Computed values

Task: estimate the PBEsol result for simple cubic Bi [No. 221].
Answer: density of states within about 0.2 eV of the Fermi level 0.561 states/eV per atom and mean Fermi velocity 16.51 10⁵ m/s

Task: estimate the LDA result for orthorhombic ordered In0.5Al0.5P0.75Sb0.25 [No. 38] (chemically ordered, Ima2) (remark: doubtful: it includes the strain energy of another functional's geometry).
Answer: energy relative to the Cmm2 order 8.504 meV/atom

Task: estimate the PET-OMat-S (machine-learned potential) result for RuRhTi2 [P4/mmm].
Answer: shear modulus (Hill average) 62.26 GPa, Young's modulus (Hill average) 168.4 GPa, elastic constant C11 277.5 GPa, elastic constant C12 142.9 GPa, elastic constant C13 158.3 GPa and elastic constant C33 241.4 GPa

Task: estimate the PET-OMAD-S+D3(BJ) (machine-learned potential) result for B2 CsAu (under an applied pressure of 8 GPa).
Answer: volume 26.0 Å³/atom
In the lab, CsAu (Pm-3m) at ambient pressure shows a volume of 38.71 Å³/atom (diffraction).